Calculated properties

compound & space group & experiment & functional & result \\
\hline
InSiO$_3$ & P-31m, No. 162 & - & r²SCAN & calculated minimum direct band gap 2.67 eV \\
BeSnAsP & Cc & - & HSE & calculated minimum direct band gap 1.55 eV \\
alpha-aluminum oxide & - & band gap = 8.8 eV (α, direct) & HSE & calculated minimum direct band gap 8.16 eV \\
Nb3Cl7 & Cmce & - & HSE & calculated minimum direct band gap 1.41 eV \\
AgCuInGaTe4 & I-4 & - & HSE & calculated minimum direct band gap 1.09 eV; calculated band gap with SOC 0.86 eV; mass density 5.86 g/cm³; energy relative to competing phases 6 meV per atom \\
CaHgO2 & R-3m & - & HSE & calculated minimum direct band gap 4.25 eV \\
Zr2SnO6 & P-31m & - & B3LYP & calculated minimum direct band gap 4.62 eV; calculated band gap with SOC 4.22 eV; mass density 5.83 g/cm³; energy relative to competing phases 176 meV per atom \\
orthorhombic silver indium sulfide & - & band gap = 1.98 eV (300 K, polarized electroreflectance), band gap = 1.94 eV (powder, diffuse reflectance); AgInS2 (chalcopyrite, I-42d): density = 5 g/cm³ (X-ray) & HSE & calculated minimum direct band gap 1.66 eV; calculated band gap with SOC 1.65 eV; mass density 4.79 g/cm³; energy relative to competing phases -63 meV per atom \\
LaWBO$_6$ & P2$_1$, No. 4 & - & HSE & calculated minimum direct band gap 5.79 eV \\
CaCeV2O8 & I-4m2 & - & HSE & calculated minimum direct band gap 3.30 eV; calculated band gap with SOC 3.18 eV \\
CdGaON & Pmc21 & - & HSE & calculated minimum direct band gap 0.33 eV \\
LaZrSbO$_6$ & P312, No. 149 & - & HSE & calculated minimum direct band gap 5.08 eV; calculated band gap with SOC 5.07 eV \\
SrCa(O$_2$)$_2$ & C2/m, No. 12 & - & r²SCANh & calculated minimum direct band gap 4.49 eV; mass density 4.12 g/cm³; energy relative to competing phases 54 meV per atom \\
Hg$_2$GeSe$_4$ & I-42m, No. 121 & Hg2GeSe4 (I-4): band gap = 1.17 eV (powder, UV-vis diffuse reflectance); Hg2GeSe4 (low-temperature tetragonal, I-4): band gap = 1.17 eV, density = 7.231 g/cm³ (calculated from lattice parameters, X-ray) & HSE & calculated minimum direct band gap 1.40 eV; calculated band gap with SOC 1.26 eV; mass density 6.49 g/cm³; energy relative to competing phases 6 meV per atom \\
cesium silver bismuth chloride double perovskite & - & - & HSE & calculated minimum direct band gap 3.84 eV \\
CaCd$_3$O$_4$ & Cmmm, No. 65 & - & r²SCAN & calculated minimum direct band gap 0.75 eV \\
ScB$_3$O$_6$ & C2, No. 5 & - & HSE & calculated minimum direct band gap 6.51 eV \\
Li2HgSiO4 & Pmn21 & - & HSE & calculated minimum direct band gap 3.65 eV; calculated band gap with SOC 3.08 eV; mass density 5.67 g/cm³; energy relative to competing phases 10 meV per atom \\
Sr$_2$BeO$_3$ & Cmce, No. 64 & - & HSE & calculated minimum direct band gap 5.64 eV; calculated band gap with SOC 5.51 eV \\
Sr$_4$RuO$_6$ & R-3c, No. 167 & - & HSE & calculated minimum direct band gap 1.94 eV; calculated band gap with SOC 1.86 eV \\
ZnInAsTe & R3m, No. 160 & - & HSE & calculated minimum direct band gap 0.88 eV \\
silicon monosulfide (SiS) & Pnma, No. 62 & - & HSE & calculated minimum direct band gap 1.38 eV \\
Bi$_3$NbO$_8$ & Pc, No. 7 & - & HSE & calculated minimum direct band gap 2.54 eV; calculated band gap with SOC 2.23 eV \\
BaAl2Ti2O8 & P-3 & - & HSE & calculated minimum direct band gap 6.60 eV \\